DFT (LDA) predicts that In5Ga3 (C2/m) has a ΔEf of 0.07 eV atom⁻¹.
PET-MAD-S 1.6 (machine-learned potential) predicts that ScInN2 (scandium indium nitride) (P4/mmm, no. 123) (-1.5% [100] uniaxial strain) has a softest optical mode frequency at q = 0 (negative if unstable) of 169.5 cm-1.
PBE0 gives Rb2PdCl4 (rubidium palladium chloride) (P4/mmm, no. 123) a computed bandgap energy of 3.92 eV.
GFN1-xTB (tight binding) gives NaCl-type GaAs a Hill shear modulus of 20.75 GPa, a polycrystalline Young's modulus (Hill) of 56.51 GPa, a total energy per atom referenced to the zinc-blende (B3) structure of 213.9 meV per atom, a ν (Hill average) of 0.362, a longitudinal sound speed in the polycrystalline material of 3.956 km/s and an isotropic aggregate VS of 1.842 km/s. Experiment gives GaAs (F-43m) a shear modulus of 48.7 GPa, a Poisson's ratio of 0.24, a longitudinal speed of sound of 5.24 km/s and a transverse speed of sound of 3.35 km/s (single crystal, 300 K, piezoelectrically active shear mode). Experiment gives GaAs (zincblende, F-43m) a Young's modulus of 120 GPa.
DFT-HSE06 gives a two-dimensional structure of MnBi2Te4 (manganese bismuth telluride) a computed bandgap energy of 1.47 eV.
DFT-PBE gives Ga4AsSb3 (Amm2, no. 38) (ordering with Amm2 symmetry, 42% of pairs unlike) an energy relative to the ordered Pmm2 structure of 6.807 meV per atom.
PBEsol+U predicts that Ni2HfTiO6 (R3) has a net spin moment of 0.40 μB/atom.
PET-MAD-S 1.6 (machine-learned potential) predicts that HfNbC2 (hafnium niobium carbide) (P4/mmm, no. 123) (biaxially strained by -0.8% in the (100) plane) (remark: without LO-TO splitting) has a maximum zone-center phonon frequency (no LO-TO splitting) of 635 cm-1.
PET-OMat-S (machine-learned potential) gives Ga3Al3N3As2P (P31m, no. 157) a bulk modulus B0 of 89 GPa.
DFT-PBEsol predicts that IrNiCu2Al4 intermetallic (Pmmm, no. 47) (remark: doubtful: it includes the strain energy of another functional's geometry) has a ΔEf of -0.51 eV atom⁻¹.
DFT-r2SCAN predicts that CdZnS2 (cadmium zinc sulfide) (P-4m2, no. 115) has an electron band mass of 0.17 mₑ.
MACE-MPA-0 (machine-learned potential) predicts that AuCuSb (P4/nmm) (remark: doubtful: it relaxed to a cell whose proportions differ from the given one's by over 8%) has a bulk modulus B0 of 74 GPa.
PET-OMAD-S (machine-learned potential) gives α-Ti (P63/mmc) a Hill shear modulus of 47.73 GPa, a polycrystalline Young's modulus (Hill) of 124.9 GPa, an elastic stiffness constant C11 of 174.6 GPa, an elastic stiffness constant C12 of 79.09 GPa, an elastic stiffness constant C13 of 68.98 GPa and an elastic stiffness constant C33 of 195.8 GPa. When Ti (P63/mmc) is measured, the shear modulus is 45.6 GPa (α (hcp), 293 K), the Young's modulus is 110 GPa (annealed), the C11 is 162 GPa (hcp, single crystal), the C12 is 92 GPa (α, hexagonal close-packed, single crystal, 298 K, adiabatic), the C13 is 66 GPa (experimental value quoted from Landolt-Börnstein) and the C33 is 181 GPa (hcp).
DFT-PBE gives HfZrGe2O8 (C222, no. 21) an electron band mass of 0.56 mₑ.
DFT-r2SCAN gives Al2O3 (aluminum oxide) (Pna2_1, no. 33) (biaxially strained by +2.4% in the (010) plane) a volume of 9.2 Å³ per atom. When unstrained Al2O3 (Pna21) is measured, the volume is 9.03 Å³/atom (diffraction).
WC predicts that a sheet of GeInSbTe4 (remark: doubtful) has an electron affinity χ of 5.08 eV.
DFT-PBEsol predicts that chalcopyrite CuBSe2 has an electron band mass of 0.42 mₑ.
DFT-PBEsol gives α-Li3N (+1% biaxial (0001) strain at constant perpendicular cell length) a computed bandgap energy of 1.05 eV. Measurements on unstrained Li3N (hexagonal alpha-Li3N, P6/mmm) find a band gap of 2.18 eV (single crystal, optical measurement).
DFT (LDA) predicts that HfS2 (hafnium sulfide) (P4_2/nmc, no. 137) has a volume of 19.3 Å³ per atom.
SevenNet-l3i5 (machine-learned potential) predicts that ScAu2 intermetallic (I4/mmm, no. 139) has a ΔEf of -0.82 eV atom⁻¹. Experimentally, it has a formation enthalpy of -250.2 kJ/mol (high-temperature direct synthesis calorimetry).
rVV10 predicts that SnGe4SeTe4 (R3m, no. 160) (biaxially strained by -2.4% in the (0001) plane) has a computed Eg (direct) of 0.681 eV.
DFT (LDA) predicts that SnSiO4 (Cmmm, no. 65) (with the lattice vectors of TiSiO4) has a mean nearest-neighbor separation of 1.777 Å and a Sn-site bond length averaged over the 6 nearest neighbours of 1.972 Å.
DFT-PBEsol gives SrPbZr2O6 (strontium lead zirconium oxide) (Pmm2, no. 25) (remark: doubtful: it includes the strain energy of another functional's geometry) a ΔEf of -2.94 eV atom⁻¹.
GFN1-xTB (tight binding) gives AlGa4As5 (aluminum gallium arsenide) (I-4, no. 82) a Debye temperature (elastic) of 275.6 K.